Relaxed structures from a DFT study of Gd on Hf's site in HfO2 (P42/nmc)

They can include metastable forms and reference structures, such as a clean host or a free molecule. Learned potentials proposed many of the starting structures, and made any amorphous part.

A periodic cell (GdHf19O40, charge +1), relaxed in r2SCAN with forces of up to 0.33 eV/Å left:
60
Lattice="3.5764 7.1528 -5.2019 3.5764 7.1528 5.2019 7.1528 -3.5764 -5.2019" pbc="T T T"
O 9.819 2.3 -8.208
O 8.166 4.459 -7.629
Hf 6.259 4.5 -6.559
Hf 9.739 4.663 -6.36
O 6.454 2.67 -5.656
O 9.609 2.782 -5.66
O 13.737 9.846 -5.551
O 6.004 6.354 -5.456
O 9.836 6.436 -5.384
O 8.07 0.968 -4.994
O 4.634 4.263 -5.013
O 7.983 4.675 -5.03
O 7.922 8.104 -4.974
O 11.628 8.162 -5.017
Hf 8.04 2.828 -4.069
Hf 4.422 2.567 -3.853
Hf 4.504 5.925 -3.906
Hf 8.075 6.407 -3.863
Hf 11.634 6.358 -3.935
Hf 8.052 9.88 -3.936
Hf 11.628 9.854 -3.875
Hf 8.107 -0.641 -3.846
O 4.3 8.004 -3.802
O 6.29 2.584 -2.997
O 9.808 2.787 -3.013
O 9.824 10.129 -3.004
O 9.839 6.082 -2.859
O 6.291 6.195 -2.851
O 6.289 -0.805 -2.783
O 2.651 2.665 -2.814
O 6.306 9.882 -2.817
O 8.269 8.064 -2.452
O 8.124 0.907 -2.367
O 4.5 0.958 -2.352
O 4.505 4.371 -2.362
O 7.989 4.391 -2.429
O 11.503 7.99 -2.416
O 8.039 11.771 -2.356
O 4.312 7.897 -2.326
Hf 9.778 4.388 -1.466
Hf 6.32 0.992 -1.385
Hf 6.283 4.479 -1.353
Hf 2.762 0.897 -1.338
Hf 2.618 4.495 -1.324
Gd 6.345 8.016 -1.268
Hf 6.309 11.609 -1.283
Hf 9.889 7.93 -1.214
O 6.129 2.736 -0.336
O 2.371 2.575 -0.248
O 10.047 6.113 -0.222
O 6.227 6.068 -0.118
O 6.234 9.932 -0.117
O 8.171 4.388 0.153
O 4.148 4.492 0.264
O 8.187 7.953 0.267
O 4.356 8.066 0.286
Hf 8.137 6.118 1.287
Hf 4.545 6.263 1.365
O 6.387 6.239 2.37
O 4.517 7.915 2.978

A periodic cell (GdHf47O96, charge +1), relaxed in r2SCAN:
144
Lattice="0 -7.1528 10.4038 7.1528 -10.7293 0 7.1528 10.7293 0" pbc="T T T"
O 4.341 0.91 0.234
O 4.617 -6.323 0.307
O 8.018 -6.066 0.251
O 4.324 -2.606 0.307
O 8.044 -2.642 0.259
O 11.734 -2.63 0.305
O 8.057 0.894 0.28
O 11.722 0.883 0.278
O 4.32 4.385 0.308
O 8.058 4.43 0.291
O 8.042 7.828 0.252
Hf 8.051 -7.757 1.34
Hf 4.498 -4.455 1.267
Hf 11.642 -4.478 1.284
Hf 0.905 -1.208 1.334
Hf 4.533 -0.85 1.324
Hf 8.085 -0.884 1.324
Hf 8.086 2.663 1.32
Hf 11.641 2.67 1.345
O 7.936 -9.851 1.377
Hf 8.081 -4.345 1.358
Hf 11.624 -0.895 1.35
Hf 4.545 2.657 1.365
Hf 8.087 6.125 1.386
O 9.869 -7.982 2.332
O 2.716 -4.47 2.338
O 6.285 -4.521 2.299
O 9.852 -4.534 2.322
O 13.395 -1.057 2.329
O 2.733 -0.992 2.336
O 6.307 -1.028 2.303
O 9.847 -0.939 2.348
O 9.849 2.627 2.329
O 6.333 2.76 2.341
O 6.288 6.235 2.322
O 6.247 -8 2.376
O 7.924 -9.892 2.849
O 4.674 0.886 2.771
O 4.446 -6.255 2.898
O 8.06 -6.284 2.894
O 11.601 -2.768 2.904
O 0.924 -2.7 2.901
O 4.524 -2.747 2.908
O 8.089 -2.739 2.898
O 8.052 0.86 2.882
O 11.604 0.857 2.886
O 4.524 4.464 2.904
O 8.104 4.501 2.945
Hf 9.892 -6.259 3.886
Hf 6.245 -6.23 3.907
Hf 2.756 -2.656 3.886
Hf 13.402 -2.662 3.914
Hf 6.293 -2.647 3.93
Gd 2.773 0.891 3.925
Hf 6.286 4.504 3.949
Hf 6.123 -9.794 4.001
Hf 2.727 -6.184 3.977
Hf 9.858 -2.677 3.953
Hf 6.322 0.939 3.965
Hf 9.813 0.935 3.955
O 6.136 -11.608 4.917
O 6.143 -8.017 4.945
O 9.804 -4.502 4.933
O 6.276 -4.447 4.912
O 13.371 -4.449 4.942
O 6.361 -0.855 4.92
O 9.824 -0.874 4.932
O 6.311 2.708 4.95
O 9.857 2.731 4.93
O 2.676 -4.386 4.973
O 9.836 -7.922 5.064
O 2.684 -1.02 5.077
O 7.952 -9.825 5.44
O 7.894 -13.386 5.518
O 4.44 -9.81 5.499
O 7.93 -6.263 5.498
O 4.447 -6.19 5.487
O 11.686 -6.245 5.49
O 8.069 -2.668 5.508
O 11.56 -2.677 5.506
O 4.592 -2.641 5.504
O 4.548 0.901 5.517
O 8.105 0.95 5.512
O 8.051 4.524 5.589
Hf 8.063 -11.611 6.515
Hf 4.484 -7.997 6.506
Hf 8.078 -8.041 6.499
Hf 11.59 -8.02 6.517
Hf 8.05 -4.473 6.475
Hf 11.624 -4.464 6.498
Hf 4.489 -4.417 6.509
Hf 8.05 -0.869 6.51
Hf 11.623 -0.892 6.522
Hf 0.88 -4.402 6.565
Hf 4.443 -0.879 6.56
Hf 8.036 2.725 6.578
O 6.26 -11.575 7.516
O 6.281 -8.037 7.522
O 2.701 -7.944 7.53
O 2.703 -4.49 7.549
O 6.278 -4.422 7.53
O 9.825 -4.41 7.519
O 6.264 -0.871 7.536
O 9.832 -0.844 7.544
O 6.219 2.751 7.548
O 9.819 -11.581 7.592
O 9.825 -8.068 7.584
O 13.379 -4.484 7.562
O 4.537 -6.237 8.047
O 8.047 -13.416 8.095
O 4.448 -9.767 8.097
O 8.05 -9.818 8.073
O 8.065 -6.236 8.084
O 11.554 -6.241 8.064
O 4.441 -2.67 8.103
O 8.047 -2.626 8.111
O 11.641 -2.647 8.099
O 4.48 0.907 8.113
O 8.041 0.955 8.097
O 0.875 -6.256 8.265
Hf 2.764 -6.259 9.042
Hf 2.677 -9.856 9.143
Hf 6.251 -9.795 9.058
Hf 9.836 -9.819 9.101
Hf 9.811 -6.266 9.131
Hf 13.316 -6.268 9.066
Hf 6.287 -6.249 9.088
Hf 6.251 -2.703 9.079
Hf 9.841 -2.707 9.073
Hf 6.261 0.871 9.139
Hf 6.255 -13.401 9.152
Hf 2.666 -2.683 9.169
O 6.49 -15.253 10.149
O 9.918 -11.571 10.148
O 6.131 -11.543 10.092
O 2.384 -7.986 10.12
O 6.204 -8.011 10.129
O 2.344 -4.535 10.122
O 6.222 -4.487 10.144
O 9.885 -4.477 10.133
O 6.122 -0.965 10.114
O 9.948 -0.958 10.126
O 6.512 2.721 10.132
O 9.865 -8.031 10.166

A periodic cell (GdHf19O40, charge +1), relaxed in r2SCAN with forces of up to 0.28 eV/Å left:
60
Lattice="3.5764 7.1528 -5.2019 3.5764 7.1528 5.2019 7.1528 -3.5764 -5.2019" pbc="T T T"
O 9.863 2.588 -8.112
O 8.095 4.47 -7.548
Hf 6.236 4.524 -6.452
Hf 9.844 4.482 -6.494
O 5.9 2.591 -5.506
O 9.723 2.722 -5.498
O 9.744 6.233 -5.476
O 13.483 9.841 -5.517
O 6.221 6.399 -5.45
O 7.955 0.937 -4.963
O 11.56 7.992 -4.971
O 8.057 8.096 -5.019
O 7.833 4.455 -4.93
O 4.579 4.643 -4.948
Hf 4.455 6.451 -3.966
Hf 8.077 2.707 -3.874
Hf 11.68 6.209 -3.871
Hf 8.02 6.311 -3.914
Hf 11.656 9.734 -3.907
Hf 8.084 9.848 -3.902
Hf 8.073 -0.768 -3.83
O 4.352 0.908 -3.753
Hf 4.483 2.993 -3.83
O 6.254 -0.766 -2.857
O 6.285 2.674 -2.852
O 9.851 2.753 -2.9
O 6.218 6.242 -2.892
O 9.873 6.207 -2.899
O 9.891 9.902 -2.878
O 2.674 2.733 -2.757
O 6.27 9.907 -2.85
O 4.34 8.092 -2.468
O 8.158 8.057 -2.457
O 8.035 4.509 -2.354
O 11.645 8.056 -2.375
O 4.425 0.928 -2.265
O 8.11 0.932 -2.327
O 4.494 4.432 -2.29
O 8.048 11.631 -2.334
Hf 9.893 8.086 -1.404
Hf 6.347 0.893 -1.271
Hf 2.697 4.511 -1.279
Hf 6.292 4.475 -1.286
Hf 9.79 4.539 -1.327
Gd 6.229 8.046 -1.327
Hf 6.324 11.626 -1.283
Hf 2.571 1.017 -1.232
O 6.245 2.698 -0.26
O 9.461 6.406 -0.321
O 2.661 2.752 -0.186
O 6.417 6.163 -0.114
O 6.407 9.948 -0.101
O 0.78 1.086 0.188
O 8.151 4.317 0.223
O 4.433 4.52 0.277
O 4.434 8.036 0.259
Hf 8.048 5.97 1.351
Hf 4.536 6.26 1.354
O 6.269 6.164 2.431
O 4.484 8.053 2.842

A periodic cell (GdHf19O40, charge +1), relaxed in HSE06:
60
Lattice="3.5764 7.1528 -5.2019 3.5764 7.1528 5.2019 7.1528 -3.5764 -5.2019" pbc="T T T"
O 9.82 2.31 -8.19
O 8.17 4.454 -7.646
Hf 6.26 4.498 -6.561
Hf 9.743 4.658 -6.36
O 6.447 2.666 -5.636
O 9.625 2.781 -5.637
O 13.734 9.848 -5.536
O 6.01 6.355 -5.442
O 9.844 6.427 -5.369
O 8.076 0.965 -5.015
O 4.629 4.268 -5.033
O 7.982 4.669 -5.044
O 7.937 8.095 -4.994
O 11.633 8.162 -5.039
Hf 8.041 2.821 -4.061
Hf 4.423 2.571 -3.852
Hf 4.503 5.925 -3.908
Hf 8.069 6.399 -3.864
Hf 11.631 6.355 -3.935
Hf 11.63 9.85 -3.874
Hf 8.051 9.875 -3.936
Hf 8.104 -0.638 -3.85
O 4.295 8.006 -3.783
O 6.29 2.592 -2.976
O 9.808 2.784 -2.993
O 9.826 10.12 -2.987
O 6.29 -0.803 -2.769
O 2.651 2.668 -2.798
O 9.835 6.091 -2.844
O 6.286 6.198 -2.836
O 6.301 9.885 -2.803
O 8.256 8.071 -2.468
O 8.121 0.923 -2.386
O 4.499 0.953 -2.371
O 4.505 4.362 -2.378
O 7.987 4.404 -2.445
O 4.309 7.902 -2.359
O 11.502 7.997 -2.436
O 8.038 11.766 -2.371
Hf 9.772 4.391 -1.466
Hf 6.319 0.987 -1.383
Hf 2.77 0.894 -1.344
Hf 2.624 4.488 -1.323
Hf 6.28 4.475 -1.35
Gd 6.333 8.018 -1.263
Hf 6.304 11.611 -1.286
Hf 9.881 7.932 -1.224
O 6.129 2.733 -0.318
O 2.385 2.568 -0.231
O 10.043 6.119 -0.211
O 6.237 6.069 -0.101
O 6.234 9.933 -0.1
O 8.166 4.388 0.134
O 4.161 4.49 0.246
O 8.187 7.957 0.252
O 4.363 8.064 0.275
Hf 8.134 6.121 1.285
Hf 4.543 6.261 1.365
O 6.385 6.24 2.385
O 4.516 7.921 2.968

A periodic cell (GdHf19O40, charge +1), relaxed in DD-RSH-CAM with forces of up to 0.24 eV/Å left:
60
Lattice="3.5764 7.1528 -5.2019 3.5764 7.1528 5.2019 7.1528 -3.5764 -5.2019" pbc="T T T"
O 9.82 2.311 -8.189
O 8.167 4.461 -7.642
Hf 6.259 4.5 -6.561
Hf 9.74 4.652 -6.361
O 6.447 2.671 -5.635
O 9.625 2.778 -5.636
O 13.727 9.845 -5.536
O 6.014 6.352 -5.444
O 9.844 6.423 -5.378
O 8.074 0.965 -5.011
O 4.628 4.271 -5.027
O 7.99 4.665 -5.04
O 7.935 8.094 -4.99
O 11.626 8.162 -5.033
Hf 8.042 2.821 -4.062
Hf 8.103 -0.637 -3.85
Hf 4.504 5.927 -3.907
Hf 8.073 6.396 -3.865
Hf 11.632 6.354 -3.938
Hf 11.632 9.85 -3.874
Hf 8.053 9.873 -3.938
Hf 4.424 2.573 -3.85
O 4.296 8.008 -3.777
O 6.292 2.594 -2.977
O 9.808 2.785 -2.993
O 9.827 10.119 -2.99
O 9.838 6.087 -2.851
O 6.286 -0.799 -2.776
O 2.651 2.666 -2.801
O 6.289 6.193 -2.84
O 6.304 9.89 -2.808
O 8.259 8.066 -2.467
O 8.12 0.916 -2.382
O 4.498 0.96 -2.367
O 4.504 4.366 -2.378
O 7.99 4.404 -2.44
O 4.306 7.906 -2.37
O 11.505 7.994 -2.43
O 8.04 11.767 -2.367
Hf 9.774 4.393 -1.468
Hf 6.316 0.984 -1.385
Hf 6.279 4.472 -1.353
Hf 2.77 0.894 -1.344
Hf 2.623 4.488 -1.322
Gd 6.33 8.019 -1.264
Hf 6.303 11.612 -1.288
Hf 9.884 7.938 -1.222
O 6.126 2.732 -0.324
O 2.385 2.569 -0.233
O 10.038 6.124 -0.217
O 6.239 6.065 -0.104
O 6.232 9.939 -0.103
O 8.169 4.387 0.14
O 4.161 4.488 0.249
O 8.186 7.961 0.255
O 4.364 8.063 0.279
Hf 8.131 6.122 1.285
Hf 4.542 6.258 1.367
O 6.383 6.242 2.383
O 4.516 7.917 2.974
